HOF (P2$_{1}$2$_{1}$2$_{1}$) by PET-OMat-S+D3(BJ) (machine-learned potential) => average volume per atom 10.4 Å³/atom
Ti$_{2}$SiN (R-3m) by DFT (PBEsol) => average volume per atom 12.3 Å³/atom
HfNiZn$_{2}$ (F-43m), constrained to the HfPdZn$_{2}$ lattice by DFT-LDA => DOS within ~0.2 eV of E$_{F}$ 0.471 states/eV per atom, Fermi velocity averaged over the Fermi surface 3.986 10⁵ m/s, highest spin magnetic moment among all atomic sites 0.000 μB
Au$_{3}$Ag$_{2}$ (C2/m), -2.4% (001) biaxial strain by r²SCAN+rVV10 (remark: doubtful) => strain energy 7.406 meV atom⁻¹
NaAlPb2O6 (R3) by rev-vdW-DF2+U (remark: doubtful) => m$_{h}$* (harmonic average over directions) 3.075 m₀
LaMgAsO (P4/nmm) by r²SCAN+rVV10 => average volume per atom 20.2 Å³/atom
Rb2AlGaSiGe (Cm) by HSE06 hybrid DFT => average volume per atom 30.4 Å³/atom
SrRh4P3 (P4/mmm) by DFT (PBEsol) => lowest zone-center optical phonon frequency (negative if imaginary) 77.68 1/cm, ρ$_{ab}$ (phonon-limited, 300 K) 18.46 uOhm cm, ρ$_{ph}$(300 K) along c 39.48 uOhm cm, e-ph coupling constant 0.328, electronic MFP λ$_{e}$ (T = 300 K) 8.621 nm
NiInGe (F-43m) by HISS => DOS within ~0.2 eV of E$_{F}$ 0.271 states/eV per atom, Fermi velocity averaged over the Fermi surface 11.71 10⁵ m/s
Lu3O4Br (P4/mmm) by rMS-RPBEl => average volume per atom 17.1 Å³/atom
AlBAs2 (P-4m2), -1% biaxial strain in the (100) plane by WC => strain energy 2.702 meV atom⁻¹, average of the two in-plane principal stresses (tension taken as positive) -2.297 GPa
Ca$_{4}$Pt$_{2}$FeNiN$_{2}$ (I4/mmm), -0.8% (001) biaxial strain by r²SCAN+rVV10 => DOS within ~0.2 eV of E$_{F}$ 0.331 states/eV per atom, DOS spin polarization near E$_{F}$ 34.60 %, highest spin magnetic moment among all atomic sites 2.377 μB
ZrV2B6 (P6/mmm) by WC => DOS within ~0.2 eV of E$_{F}$ 0.392 states/eV per atom
wurtzite indium monoarsenide (P6$_{3}$mc), uniaxial strain ε = +2% along [11-20] by HISS => calculated band-gap energy 0.76 eV; vs experiment: InAs (wurtzite, P63mc): band gap 0.44 eV (nanostructure, 300 K, polarized photocurrent spectroscopy)
Ti$_{3}$RhPt$_{2}$ (P4/mmm) by PET-OMat-S (machine-learned potential) => elastic stiffness coefficient c$_{44}$ 72.53 GPa, Hill-averaged Poisson ratio 0.346, polycrystalline longitudinal sound velocity 4.840 km s⁻¹, polycrystalline shear wave velocity 2.346 km s⁻¹, Debye temperature derived from elastic moduli 315.7 K
HfZr$_{4}$Ag (P4/mmm) by PET-MAD-S 1.6 (machine-learned potential) => enthalpy of formation -0.01 eV per atom
ScRhNi$_{2}$ (P4/mmm) by r²SCAN+rVV10 => net magnetic moment μ 0.28 μB per atom
Co3Ge (Pm-3m) by DFT (PBEsol) => lowest zone-center optical phonon frequency (negative if imaginary) 164.5 1/cm
Sn$_{2}$GeC$_{5}$ (P3m1) by r2SCAN meta-GGA => enthalpy of formation 1.13 eV per atom
In$_{2}$Al$_{2}$P$_{3}$As (R3m), -1.5% (0001) biaxial strain by HSE06 hybrid DFT => lowest zone-center optical phonon frequency (negative if imaginary) 42.48 1/cm
hcp elemental iron (P6$_{3}$/mmc), -1.5% (11-20) biaxial strain by r²SCAN-L => DOS within ~0.2 eV of E$_{F}$ 1.211 states/eV per atom, Fermi velocity averaged over the Fermi surface 3.679 10⁵ m/s, strain energy 10.04 meV atom⁻¹, average of the two in-plane principal stresses (tension taken as positive) -9.960 GPa
ordered Mg$_{0.125}$Zn$_{0.875}$O (P3m1), -3% (0001) biaxial strain by HSE06 hybrid DFT => calculated smallest valence-to-conduction band gap at the same k-point 2.786 eV
ZnCd$_{3}$S$_{2}$Se$_{2}$ (Cm) by rev-vdW-DF2 => enthalpy of formation -0.67 eV per atom
ordered Ba$_{2}$Mg$_{0.5}$Cd$_{0.5}$ (P4/mmm) by DFT (PBEsol) => elastic stiffness coefficient c$_{33}$ 20.01 GPa, elastic stiffness coefficient c$_{44}$ 11.51 GPa, Hill-averaged Poisson ratio 0.217, polycrystalline longitudinal sound velocity 2.545 km s⁻¹, polycrystalline shear wave velocity 1.530 km s⁻¹, Debye temperature derived from elastic moduli 141.7 K